Q: What does DFT (PBEsol) give for hcp Li?
A: The elastic Debye temperature is 345.8 K.
When Li (P63/mmc) is measured, the Debye temperature is 355 K (hcp, calorimetric).

Task: estimate the hybrid DFT (HSE06) result for NaTiSe4 in P21/c (+1% biaxial strain in the (010) plane).
Answer: lattice constant a 13.18 Å, lattice constant b 7.331 Å, lattice constant c 13.22 Å, density 4.192 g/cm³, mean distance to the nearest neighbour 2.482 Å and shortest distance from Na to its first shell of neighbours 2.988 Å

Q: What does HSE06+D3 give for AsCl5 in #194?
A: The calculated band gap is 2.74 eV.

Task: estimate the HSE06@PBE result for Ga6PAs5 in #8 (-3% biaxial strain in the (010) plane, other dimensions held).
Answer: calculated smallest direct gap 1.692 eV

Q: What does CHGNet 0.3.0+D3(BJ) (machine-learned potential) give for GaAgP2Se6 in #163 (+1% biaxial strain in the (0001) plane) (remark: doubtful: it relaxed to a cell whose proportions differ from the given one's by over 8%)?
A: The energy relative to the unstrained cell is 0.649 meV/atom and the mean in-plane stress, positive in tension is 0.392 GPa.

Task: estimate the MACE-MPA-0 (machine-learned potential) result for Rh5NiCe2B2 in #139.
Answer: elastic constant C44 36.52 GPa, Poisson's ratio (Hill average) 0.368, longitudinal speed of sound in a polycrystal 5.035 km/s, transverse speed of sound in a polycrystal 2.299 km/s and elastic Debye temperature 314.3 K

Task: estimate the TPSS result for TlBaO3 in #221.
Answer: energy of formation -1.34 eV per atom

Task: estimate the SevenNet-l3i5+D3(BJ) (machine-learned potential) result for Ti2LaKO6 in #12.
Answer: energy of formation -3.03 eV per atom

Q: What does DFT (LDA) give for antiperovskite SnCa3O (+1.5% uniaxial strain along [111])?
A: The volume is 21.1 Å³ per atom.
In the lab, unstrained SnCa3O (Pm-3m) shows a volume of 22.59 Å³/atom (diffraction).

Task: estimate the DFT (PBEsol) result for SiO2 in C2/m.
Answer: transverse speed of sound in a polycrystal 6.151 km/s and elastic Debye temperature 1005 K
When SiO2 (amorphous) is measured, the transverse speed of sound is 3.765 km/s (293 K, fused quartz) and the Debye temperature is 495 K (from elastic constants, from low-temperature elastic constants).

Q: What does HSE06+D3(BJ) give for TiNb3S4Se4 in P3m1 (at 1.5 GPa)?
A: The calculated band gap is 0.00 eV.

Task: estimate the rMS-RPBEl result for L10 RhV (at 9 GPa).
Answer: density of states within about 0.2 eV of the Fermi level 1.012 states/eV per atom and mean Fermi velocity 4.617 10⁵ m/s

Q: What does vdW-DF2 give for Cd2CuSrF8 in #65?
A: The net moment is 0.08 μB per atom.

Q: What does hybrid DFT (HSE06) give for Hf2AuNiCu2In2 in P-4m2?
A: The calculated band gap is 0.00 eV.

Task: estimate the N12 result for CoSi2 in #58 (remark: doubtful: it relaxed to a cell whose proportions differ from the given one's by over 8%).
Answer: volume 12.4 Å³ per atom
When CoSi2 (Fm-3m) is measured, the volume is 12.87 Å³/atom (diffraction).

Q: What does DFT (LDA) give for rock-salt NiO (+1.6% biaxial strain in the (001) plane, other dimensions held) (remark: not the ground state; doubtful)?
A: The energy relative to the unstrained cell is 7.550 meV/atom and the mean in-plane stress, positive in tension is 8.414 GPa.

Q: What does DFT (r2SCAN) give for kyanite (Al2SiO5) (-1.2% biaxial strain in the (100) plane)?
A: The longest distance from Al to its first shell of neighbours is 1.985 Å and the strain normal to the (100) plane is 0.634 %.

Q: What does DFT (PBE) give for Y2Mn5Rh3 in Cmc21?
A: The volume is 17.0 Å³ per atom.

Task: estimate the DFT (r2SCAN) result for Cu5O8 in #216 (remark: doubtful).
Answer: density 5.438 g/cm³, mean distance to the nearest neighbour 1.913 Å, lattice constant a 8.166 Å and mean distance from the Cu site to its first shell of neighbours 1.945 Å

Task: estimate the DFT (r2SCAN) result for GaLiK2F6 in #225 (at 5 GPa).
Answer: volume 11.6 Å³ per atom

Task: estimate the hybrid DFT (HSE06) result for Ti2SiCrC4 in P3m1 (on the lattice of Ti2SiMoC4) (remark: doubtful).
Answer: calculated band gap 0.26 eV

Task: estimate the DFT (PBEsol) result for Cu2Ag3Co2 in #12.
Answer: energy of formation 0.29 eV per atom

Task: estimate the DFT (r2SCAN) result for RuCr3 in #63 (remark: doubtful).
Answer: density of states within about 0.2 eV of the Fermi level 0.672 states/eV per atom, spin polarisation near the Fermi level 65.43 % and largest spin moment on one atom 2.124 μB

Q: What does vdW-DF-cx give for HfPtSe2Te2 in P-3m1 (remark: doubtful: it includes the strain energy of another functional's geometry)?
A: The energy of formation is -0.56 eV per atom.